Simulation summary

Pt2Pb3 (space group P-3m1) by AM05 -> bulk elastic modulus 87 GPa
PtGe4 (space group P3121) by HSE06 -> cell volume per atom 17.8 Å³ per atom
BaAu2Ge (space group #194) by HSE06 -> formation enthalpy -0.45 eV atom⁻¹
rock-salt MgS (space group Fm-3m) by PBEsol (remark: without LO-TO splitting) -> ω_max(Γ) 244 cm-1 [observed: highest zone-centre phonon = 240 cm⁻¹ (infrared spectroscopy)]
Ti3IrCu2Al3 (space group #189), pressure: 12 GPa by LDA -> DOS within ~0.2 eV of E_F 0.817 states/eV per atom
FeCuGa2 (space group #123) by PBEsol+SOC -> net spin moment 0.39 Bohr magnetons per atom
C6H10Cl4N4Pt (space group #2), pressure: 1.5 GPa by HSE06+D3 -> calculated lowest direct bandgap 4.018 eV
FeCo3Ag (space group #63), using the FePd3Ag cell parameters by HSE06 -> calculated energy band gap 0.00 eV
ZrCuAl (space group Imma) by EAM (force field) -> cell volume per atom 16.4 Å³ per atom
Ba4Sn (space group #87) by TM -> cell volume per atom 50.9 Å³ per atom
YbPd2 (space group #227) by PBEsol -> bulk elastic modulus 120 GPa
PuSi3 (space group #221) by MACE-MPA-0 (machine-learned potential) (remark: not the ground state) -> longitudinal acoustic velocity (polycrystalline average) 4.805 km s⁻¹, polycrystalline shear wave velocity 3.094 km s⁻¹, Debye temperature (elastic) 398.4 K
Ti3Nb3Ge4 (space group #38) by SevenNet-l3i5 (machine-learned potential) (remark: without LO-TO splitting) -> ω_max(Γ) 297 cm-1
MgCdBe2Te4 (space group P3m1) by PBEsol -> bulk elastic modulus 46 GPa
orthorhombic tridymite (SiO2) (space group C2221), +2% uniaxial strain along [100], other dimensions held by PBEsol -> mean nearest-neighbour (NN) spacing 1.614 Å, shortest Si–neighbor distance in the first coordination shell 1.608 Å, maximum first-shell bond length around silicon 1.622 Å
Ti2NbSb (space group #40), (001) plane strained biaxially by -2.25% by OFR2 -> DOS within ~0.2 eV of E_F 1.227 states/eV per atom
Ta3Al2S6 (space group #155) by PET-MAD-S 1.6 (machine-learned potential) (remark: without LO-TO splitting) -> ω_max(Γ) 355 cm-1
antimony selenoiodide (space group #186) by r2SCAN+D3(BJ) -> cell volume per atom 32.9 Å³ per atom [observed: SbSeI (Pnma): volume = 31.15 Å³/atom (diffraction)]
TaIr2Co (space group #38) by PBEsol -> cell volume per atom 13.8 Å³ per atom
BaIn2O4 (space group #11), (100) plane strained biaxially by -0.8% by HSE06 -> calculated energy band gap 3.73 eV [observed: unstrained BaIn2O4 (monoclinic, P21/c): band gap = 2.8 eV (powder, diffuse reflectance)]
CsTaSb2O8 (space group C2/m), on the lattice of CsTaAs2O8 by PBEsol -> onset energy of strong light absorption (abs. coeff. 10/μm) 3.169 eV, reflectance at 589 nm 13.24 %, real refractive index (589 nm) 2.144, Im(ñ) at 589 nm 0.000, real refractive index (193 nm) 1.623, Im(ñ) at 193 nm 1.045
Co5Pd2Ni (space group #160) by PET-OMat-S (machine-learned potential) -> bulk elastic modulus 185 GPa
BaVNiP2 (space group #119), (001) plane strained biaxially by +2%, remaining dimensions unchanged by SCAN -> net spin moment 0.21 Bohr magnetons per atom
Co2Ag2Ir3 (space group #8), (001) plane strained biaxially by -1.6% by PBEsol+DMFT -> maximum dynamically screened moment of a d shell in the paramagnetic state 0.914 μB, largest instantaneous d-electron local moment 1.661 μB, quasiparticle mass enhancement 1.738